Computed values

In experiments on In0.5Ga0.5P (alloy, F-43m), the band gap is 1.9 eV (295 K).
Q: What does HSE06@PBE give for ordered In₀.₅Ga₀.₅P (space group Pmn2₁)?
A: The calculated band gap is 1.9 eV.

Task: estimate the GW (G₀W₀@PBE) result for ordered Sn₀.₂₅Si₀.₇₅O₂ (space group Cmmm).
Answer: calculated band gap 5.8 eV

Task: estimate the PW91 result for a sheet of SnO.
Answer: calculated band gap 2.0 eV

Measurements on unstrained PbSe (Fm-3m) find a band gap of 0.27 eV (powder, diffuse reflectance).
Q: What does GW (G₀W₀@PBE) give for rock-salt PbSe (space group Fm-3m) (+0.8% biaxial strain in the (001) plane)?
A: The calculated band gap is 0.8 eV.

Q: What does GGA-PBE give for an ultrathin sheet of Pb₂ZnO₃ (fixed ZnSn₂O₃ cell)?
A: The calculated band gap is 1.8 eV.

Q: What does r²SCAN give for La₃Mg (space group Pm3̄m)?
A: The calculated band gap is 0.0 eV.

Task: estimate the PBE+D3(BJ) result for LaC₆ (space group P6₃/mmc).
Answer: calculated band gap 0.0 eV

Task: estimate the LDA (VWN) result for NiPtMn₂ (space group Pmmm).
Answer: calculated band gap 0.0 eV

In the lab, unstrained NbSi2 (P6222) shows a band gap of 0 eV (a metal, no gap).
Task: estimate the DFT-LDA result for NbSi₂ (space group I4/mmm) (fixed MoSi₂ cell).
Answer: calculated band gap 0.0 eV

Measurements on Ba0.5Sr0.5TiO3 (alloy, Pm-3m) find an optical gap of 3.05 eV (film, spin-coated at 5500 rpm on Si(100), annealed 850 C, reflectance Tauc plot).
Q: What does GGA-PBEsol give for BaSrTi2O6 (space group Amm2) (+1% uniaxial strain along [100])?
A: The calculated band gap is 2.0 eV.

Task: estimate the HSE06@PBE result for scheelite-type HfGeO₄.
Answer: calculated band gap 5.8 eV

Measurements on unstrained Ba2YNbO6 (Fm-3m) find a band gap of 3.8 eV (powder, diffuse reflectance).
Q: What does RPBE give for Ba2YNbO6 (space group Fm-3m) (+1% biaxial strain in the (111) plane)?
A: The calculated band gap is 2.8 eV.

Q: What does PBE+SOC give for ordered Sc₀.₅In₀.₂₅Al₀.₂₅N (space group Cmmm) (uniaxial [100] strain of +2%)?
A: The calculated band gap is 0.9 eV.

Measurements on Li2O (Fm-3m) find an optical gap of 6.6 eV (optical absorption).
Task: estimate the HSE06@PBE result for Li2O (space group Fm-3m).
Answer: calculated band gap 6.6 eV

Q: What does PBE0@PBE give for MgKBO₃ (space group P6₃/mmc)?
A: The calculated band gap is 6.9 eV.

Experiment gives GeS0.25Se0.75 (alloy, Pnma) a band gap of 1.27 eV (nanostructure, diffuse reflectance).
Task: estimate the GGA-PBEsol result for ordered GeS₀.₂₅Se₀.₇₅ (space group Pm) (uniaxial [100] strain of -1%).
Answer: calculated band gap 0.8 eV

Task: estimate the HSE result for WCd₃S₆ (space group Fm3̄m).
Answer: calculated band gap 0.0 eV

Experiment gives unstrained BaTiO3 (perovskite, P4mm) a band gap of 3.3 eV (approximate).
Q: What does GW (G₀W₀@LDA) give for tetragonal BaTiO3 (space group P4mm) (-4.5% uniaxial strain along [001])?
A: The calculated band gap is 3.3 eV.

In experiments on GaPO4 (P3121), the band gap is 7.1 eV.
Q: What does DFT-LDA give for GaPO4 (space group I-4)?
A: The calculated band gap is 4.8 eV.

Task: estimate the DFT-LDA result for La2ScAlO6 (space group R-3) (+1.6% biaxial strain in the (0001) plane).
Answer: calculated band gap 4.2 eV

Q: What does DFT-LDA give for η-Cu2In (space group P63/mmc) (at 7.5 GPa)?
A: The calculated band gap is 0.0 eV.

Measurements on Si0.5Ge0.5 (alloy, amorphous) find an optical gap of 1.43 eV (film, hydrogenated a-Si,Ge:H, about 50 at.% Ge, magnetron sputtered, Tauc plot).
Task: estimate the GW (G₀W₀@PBEsol) result for zinc-blende Si₀.₅Ge₀.₅ (at a pressure of 2 GPa).
Answer: calculated band gap 0.9 eV

Q: What does GGA-PBE give for TaCrN₂ (space group P4/mmm) (fixed TiTaN₂ cell)?
A: The calculated band gap is 0.0 eV.

In the lab, ZrSiO4 (phase not stated) shows a band gap of 6.5 eV (approximate).
Q: What does HSE give for ZrSiO4 (space group F-43m)?
A: The calculated band gap is 6.4 eV.